DFT results

Within PBEsol, rhombohedral Y₂CoCrO₆ (space group R-3) is found to have a mean atomic volume of 10.3 Å³ per atom.

tetragonal Ba₆SiGeO₂ (space group I-42m) was studied in PBEsol, where its mean atomic volume equals 29.6 Å³ per atom.

SrCaAg2AsP (space group P-3m1) (+3% biaxial strain in the (0001) plane) was studied in r2SCAN, where its mean atomic volume equals 23.7 Å³ per atom.

rhombohedral tantalum(IV) sulfide (space group R-3m) (under an applied pressure of 6 GPa) was studied in r2SCAN+D3(BJ), where its mean atomic volume equals 18.0 Å³ per atom. When TaS2 (Fmm2) at ambient pressure is measured, the volume is 35.06 Å³/atom (diffraction).

tetragonal CaCrRh₂ (space group P4/mmm) was studied in OFR2, where its mean atomic volume equals 16.0 Å³ per atom.

monoclinic CH₃Br (space group P2₁/c) was studied in rVV10, where its mean atomic volume equals 13.3 Å³ per atom.

Within r2SCAN+rVV10, rhombohedral CrAs₂Se₆ (space group R3) is found to have a mean atomic volume of 25.6 Å³ per atom.

monoclinic tetrafluoromethane (space group C2/c) (under an applied pressure of 2 GPa) was studied in vdW-DF2, where its mean atomic volume equals 11.1 Å³ per atom. Experiment gives CF4 (C2/c) at ambient pressure a volume of 13.28 Å³/atom (diffraction).

Within PBEsol+D3, rhombohedral SrLa₂PbO₆ (space group R-3) is found to have a mean atomic volume of 16.5 Å³ per atom.

Within r2SCAN, tetragonal YHf₂NbO₈ (space group I-4m2) is found to have a mean atomic volume of 13.5 Å³ per atom.

hexagonal Hf₂N₂Se (space group P6₃/mmc) was studied in SevenNet-l3i5 (machine-learned potential), where its mean atomic volume equals 15.0 Å³ per atom.

Ruddlesden–Popper Li₂SrNb₂O₇ (space group I4/mmm) (-1% equibiaxial strain in (001)) was studied in PET-MAD-S 1.6 (machine-learned potential), where its mean atomic volume equals 11.6 Å³ per atom. Measurements on unstrained Li2SrNb2O7 (I4/mmm) find a volume of 11.76 Å³/atom (diffraction).

Cr4Cu2CN (space group Pmm2) (+0.75% uniaxial strain along [001]) was studied in PBEsol (remark: doubtful), where its mean atomic volume equals 10.2 Å³ per atom.

CoNi2Zn (space group P4/mmm) was studied in PET-OMat-S (machine-learned potential), where its mean atomic volume equals 11.4 Å³ per atom.

Within HSE06, trigonal HfZr₃Sb₂P₂ (space group P3m1) is found to have a mean atomic volume of 20.8 Å³ per atom.

ZrAgAl (space group P-62m) was studied in r2SCAN, where its mean atomic volume equals 18.7 Å³ per atom.

Zr2PtS4Se2 (space group Cm) was studied in rev-vdW-DF2, where its mean atomic volume equals 21.8 Å³ per atom.

orthorhombic Ba₂Ru₂AsPF₂ (space group Imma) was studied in PBEsol, where its mean atomic volume equals 19.7 Å³ per atom.

WSTe (space group F-43m) was studied in r2SCAN, where its mean atomic volume equals 22.7 Å³ per atom.

rhombohedral ZnPbO₃ (space group R32) (ordering with R32 symmetry, 71% of pairs unlike) was studied in PBEsol, where its mean atomic volume equals 12.3 Å³ per atom.

Within PBEsol+D3, NaAuTeSe2 (space group C2/c) (remark: doubtful: it relaxed to a cell whose proportions differ from the given one's by over 8%) is found to have a mean atomic volume of 24.6 Å³ per atom.

tetragonal Ca₆SnSiO₂ (space group P4/mmm) (ordering with P4/mmm symmetry, 33% of pairs unlike) was studied in mBEEF, where its mean atomic volume equals 22.3 Å³ per atom.

monoclinic arsenic(III) selenide (space group C2/m) (under an applied pressure of 4.5 GPa) was studied in PET-OMAD-S+D3(BJ) (machine-learned potential), where its mean atomic volume equals 19.8 Å³ per atom. In experiments on As2Se3 (C2/m) at ambient pressure, the volume is 23.13 Å³/atom (diffraction).

Within PBEsol, trigonal CdZnSi₂O₆ (space group P3m1) is found to have a mean atomic volume of 10.3 Å³ per atom.